First-principles data

* rocksalt barium telluride: GGA-PBE volume per atom 44.1 Å^3/atom [expt.: volume 42.62 Å³/atom (diffraction)]
* gadolinium rhodium silicide (GdRh2Si2) (space group I4/mmm): r2SCAN meta-GGA bulk modulus B 162 GPa
* silver antimonide (Ag3Sb) (space group Pm-3n): GGA-PBEsol magnetic moment 0.00 μB per atom
* GaTiTe (space group I4/mmm): r2SCAN meta-GGA D_calc 7.00 g/cm³, cohesive energy of the solid 3.80 eV atom⁻¹, DOS at E_F 0.33 per eV per atom
* Cs2AgAsCl6 (space group P4mm): HSE06 hybrid DFT calculated VBM–CBM gap 1.19 eV
* NaLi3Cl4 (space group I-42m): HSEsol energy above the lowest-energy combination of other phases 41 meV/atom
* MnGeO3 (space group C2/c): r2SCAN+U D_calc 4.88 g/cm³, energy above the lowest-energy combination of other phases -13 meV/atom [expt.: MnGeO3 (orthopyroxene (enstatite type), Pbca): density 4.777 g/cm³ (X-ray lattice constants)]
* CaGa2Se4 (space group I-4): r2SCAN+rVV10 ΔE_f -1.12 eV atom⁻¹
* intermetallic Ce2Ir2In (space group P4/mbm): r2SCAN meta-GGA bulk modulus B 121 GPa
* potassium disilicate (space group R3): r2SCAN meta-GGA magnetic moment 0.00 μB per atom
* zinc aluminate spinel: GGA-PBE magnetic moment 0.00 μB per atom
* intermetallic Ti6ZnSn (space group P-6m2): r2SCAN meta-GGA magnetic moment 0.01 μB per atom
* CdCl2-type cobalt chloride, species: Cl2: r2SCAN+rVV10 energy release (−ΔE) on reactive uptake of Cl2 1.15 eV per molecule, first-step Cl2 uptake by mass 27.3 %
* intermetallic Zr2BeCdAl2 (space group Cmcm): GGA-PBE ΔE_f -0.29 eV atom⁻¹
* Li2Fe2(PO4)(P2O7) (space group P1): r2SCAN+U volume per atom 10.9 Å^3/atom
* fluoroperovskite cesium calcium fluoride: HSE06 hybrid DFT calculated VBM–CBM gap 9.35 eV
* NaClF6 (space group C2/m): PBE0 ΔE_f -1.00 eV atom⁻¹
* RuRh3Pd6 (space group P3m1): GGA-PBE highest magnetic moment on any atom 0.22 Bohr magnetons, spontaneous magnetization 0.00 T, modulus of the electron spin polarization P(E_F) 0.0 %, energy of the lowest non-ferromagnetic order relative to the ferromagnetic state 0.0 meV per magnetic atom
* nickel zirconium sulfide (Ni2ZrS4) (space group Cmmm): r2SCAN meta-GGA calculated VBM–CBM gap 0.33 eV
* Rb2SnI4Cl2 (space group I4/mmm): r2SCAN meta-GGA ΔE_f -1.24 eV atom⁻¹
* Ti2HgC (space group P63/mmc): r2SCAN meta-GGA D_calc 8.70 g/cm³, cohesive energy of the solid 5.04 eV atom⁻¹, DOS at E_F 0.43 per eV per atom
* potassium tin iodide (KSn2I5) (space group I4/mcm): r2SCAN+rVV10 D_calc 5.02 g/cm³, energy above the lowest-energy combination of other phases 4 meV/atom, cohesive energy of the solid 2.70 eV atom⁻¹
* lithium strontium magnesium nitride (Li5SrMgN3) (space group R3m): r2SCAN meta-GGA volume per atom 10.8 Å^3/atom
* tantalum cobalt arsenide (TaCoAs) (space group Pnma): r2SCAN meta-GGA bulk modulus B 227 GPa